Calculated properties

Compound & Space group & System & Theory & Remark & Result & experiment \\
\hline
Pt$_2$NiCuAl$_5$ & P3m1, #156 & under 4.5 GPa & PBE & - & computed band gap E$_g$ 0.00 eV & - \\
Au2CuSn & P-6m2 & - & rev-vdW-DF2 & - & formation enthalpy 0.03 eV per atom & - \\
PdAu & R$\bar{3}$m, #166 & under biaxial strain of -1% in the (0001) plane & PBEsol & - & volume per atom 15.8 A^3/atom & - \\
BaFe$_2$PAs & I4mm, #107 & under biaxial strain of +3% in the (110) plane & PET-MAD-S 1.6 (machine-learned potential) & - & volume per atom 19.6 A^3/atom & - \\
NbMoN$_2$ & P$\bar{3}$m1, #164 & -3% uniaxial strain parallel to [0001] & PET-OMat-S (machine-learned potential) & - & strain energy E$_s$ 16.09 meV atom⁻¹; applied uniaxial stress (σ > 0 for tension) -15.96 GPa & - \\
CaCu3Zn2 & Cmmm & -2% biaxial strain in the (010) plane & PBE & - & a-axis length 5.151 Å; lattice parameter b 9.099 Å; cell length c 4.048 Å; density 6.327 g/cc; average nearest-neighbor distance ⟨d$_{NN}$⟩ 2.595 Å; min. Cu–1NN distance 2.516 Å & - \\
TiO2 & P3121 & -0.5% uniaxial strain along [11-20] & PBE & - & computed band gap E$_g$ 3.37 eV & unstrained TiO2 (phase not stated): band gap 3.0 eV (298 K) \\
Mg$_{14}$CuCoO$_{16}$ & P4/mmm, #123 & under biaxial strain of -3% in the (001) plane & PET-OMat-S (machine-learned potential) & - & volume per atom 9.3 A^3/atom & - \\
zinc silicon nitride (ZnSiN$_2$) & P3m1, #156 & +1% uniaxial strain parallel to [0001] & PET-MAD-S 1.6 (machine-learned potential) & - & volume per atom 10.5 A^3/atom & - \\
La$_5$YO$_9$ & P3m1, #156 & under biaxial strain of +0.75% in the (11$\bar{2}$0) plane & PBE & - & ε$_{zz}$ (z normal to the (11$\bar{2}$0) plane) -0.765 % & - \\
ScCu$_2$ & I4/mmm, #139 & - & r2SCAN+rVV10 & - & formation enthalpy -0.25 eV per atom & - \\
BiAs & R3m & - & PBEsol & - & wavenumber of the lowest-lying optical phonon at the Brillouin zone centre (negative if imaginary) 91.46 1/cm & - \\
NbCo$_6$Ge$_3$Si$_3$ & P6mm, #183 & - & PBEsol & - & a-axis length 4.885 Å; cell length c 7.547 Å; density 7.970 g/cc; average nearest-neighbor distance ⟨d$_{NN}$⟩ 2.359 Å; min. Nb–1NN distance 2.522 Å; distance from Nb to its farthest first-shell neighbor 3.123 Å & - \\
CuInTe2 & - & sheet & PBEsol & - & E$_{vac}$ − E$_{CBM}$ 4.10 eV & - \\
Hg$_4$S$_3$Se & P3m1, #156 & at the lattice parameters of Cd$_4$S$_3$Se & PBEsol & - & Hill-averaged shear modulus G$_H$ 13.62 GPa; Young's modulus (Voigt–Reuss–Hill average) 38.19 GPa; C$_{11}$ 84.57 GPa; C$_{12}$ 59.23 GPa; C$_{13}$ 50.45 GPa; C$_{33}$ 95.90 GPa & - \\
silica (SiO$_2$) & P1, #1 & - & B3LYP & - & computed band gap E$_g$ 7.70 eV & SiO2 (phase not stated): band gap 9.0 eV (indirect) \\
Ga4TeSeS2 & P3m1 & -2% strain applied along the [1-100] axis & optB88-vdW & - & computed band gap E$_g$ 0.00 eV & - \\
NiCu$_2$Zn & P4/mmm, #123 & under biaxial strain of +2% in the (001) plane & PBEsol & - & a-axis length 3.613 Å; cell length c 3.555 Å; density 8.987 g/cc; average nearest-neighbor distance ⟨d$_{NN}$⟩ 2.534 Å; min. Cu–1NN distance 2.534 Å; distance from Cu to its farthest first-shell neighbor 2.555 Å & unstrained NiCu2Zn (P4/mmm): a = 3.635, c = 3.635 Å \\
lanthanum indate (LaInO$_3$) & R$\bar{3}$c, #167 & uniaxial strain ∥ [0001]: +2%, transverse dimensions constant & RPBE & - & computed E$_g$^dir 3.052 eV & - \\
TiSnS4 & I-4 & -1.5% uniaxial strain along [001] & LDA & doubtful & direction-averaged optical dielectric constant 8.231 & - \\
NaAgClBr & R3m, #160 & ε$_{biax}$ = +3% in the (0001) plane, all other strains zero & PBE & without LO-TO splitting & highest-frequency Γ mode without LO–TO splitting 141 1/cm & - \\
HfNbN$_2$ & P4/mmm, #123 & - & PBEsol & - & formation enthalpy -1.58 eV per atom & - \\
zincblende magnesium telluride & - & under 3 GPa & r2SCAN+SOC & - & volume per atom 31.5 A^3/atom & MgTe (P63mc) at ambient pressure: volume 32.42 Å³/atom (diffraction) \\
Cd$_2$Zn$_2$S$_3$Se & P3m1, #156 & - & PET-OMat-S (machine-learned potential) & - & wavenumber of the lowest-lying optical phonon at the Brillouin zone centre (negative if imaginary) 36.15 1/cm & - \\